Simulation summary

Formula & Space group & Case & expt. & Functional & Remark & Mean atomic volume [A^3/atom] \\
\hline
SnIn2MgAs4 & C2, no. 5 & - & - & HSE06 hybrid DFT & - & 28 \\
Mg2OS & Pmmn, no. 59 & - & - & CHGNet 0.3.0 (machine-learned potential) & - & 14 \\
PtAgB2F8 & P-3m1 & - & - & DFT (PBEsol) & - & 14 \\
W2MoHfSi4 & Pmmm, no. 47 & - & - & r2SCAN meta-GGA & - & 15 \\
ordered Cs0.5K0.5Te0.5Se0.5 & P3m1, no. 156 & uniaxial [11-20] strain of +2.4% & - & DFT-LDA & doubtful: it relaxed to a cell whose proportions differ from the given one's by over 8% & 39 \\
Mg2AgGaTe3Se & Cm & - & - & HSE06 hybrid DFT & - & 31 \\
B3N2As & Fmm2 & - & - & GFN1-xTB (tight binding) & - & 12 \\
MnCrFe2 & Fm-3m, no. 225 & - & - & SOGGA11 & - & 12 \\
MgGeAs2 & P-4m2, no. 115 & - & - & DFT (PBEsol) & - & 25 \\
A15 Nb3Al & Pm-3n & at 3 GPa & - & MS1 & - & 17 \\
In2Te3 & P3m1, no. 156 & - & In2Te3 (F-43m): volume 35.18 Å³/atom (diffraction) & BEEF-vdW & - & 40 \\
Bi2LaLi2Ag & P-3m1, no. 164 & - & - & DFT (PBEsol) & - & 23 \\
Sc4Sb2PS & P4/mmm & - & - & r2SCAN meta-GGA & - & 22 \\
TiNi2Zn & P4/mmm & - & - & PET-OMat-S (machine-learned potential) & - & 13 \\
CO2 & P4_2/mnm, no. 136 & - & CO2 (Pa-3): volume 14.82 Å³/atom (150 K, diffraction) & HSE06+D3 & doubtful: two programs disagree under rVV10 & 15 \\
Ge6Si5C3 & Cm & -1% uniaxial strain along [001] & - & DFT (PBEsol) & - & 17 \\
CrFrSe2 & R-3m, no. 166 & - & - & MS2 & - & 27 \\
Pt5Co4 & I4/mmm, no. 139 & - & - & r2SCAN meta-GGA & - & 14 \\
ordered Sn0.6Si0.4 & R3m, no. 160 & uniaxial [11-20] strain of -0.8% & - & GFN1-xTB (tight binding) & - & 29 \\
AlZnPd2Sr & I-4m2, no. 119 & - & - & PET-OMat-S (machine-learned potential) & - & 21 \\
Sn2InCuO6 & R3, no. 146 & uniaxial [11-20] strain of +2% & - & MACE-MPA-0 (machine-learned potential) & - & 13 \\
Ta3Ti3WIr5 & Cmm2 & at 2.5 GPa & - & DFT (PBEsol) & - & 15 \\
D023 InPd3 & - & (110) in-plane biaxial strain of -1.5% & - & r2SCAN meta-GGA & - & 16 \\
OsF6 & R-3, no. 148 & - & OsF6 (Pnma): volume 14.16 Å³/atom (diffraction) & vdW-DF2 & - & 13 \\
ordered Mo0.75W0.25O3 & Cm, no. 8 & (001) in-plane biaxial strain of +2% & - & rev-vdW-DF2 & - & 13 \\
ordered Cd0.25Zn0.75S & P-4m2, no. 115 & - & - & Stillinger-Weber (force field) & - & 21 \\
In6N3PAs2 & P3m1 & - & - & PET-OMAD-S (machine-learned potential) & - & 21 \\
Fe4TaHf & P-3m1, no. 164 & - & - & MACE-MPA-0 (machine-learned potential) & - & 14 \\
CuAgB2Se4 & I-4 & +1.5% biaxial strain in the (001) plane & - & PET-MAD-S 1.6 (machine-learned potential) & - & 18 \\
Ga2Co4Y2La & C2/m, no. 12 & - & - & DFT (PBEsol) & - & 17 \\
Ga4NiCo2Y & R-3m, no. 166 & - & - & DFT (PBEsol) & - & 15 \\
Ni3Pt7 & C2/m, no. 12 & spin polarization neglected & - & r2SCAN meta-GGA & - & 14 \\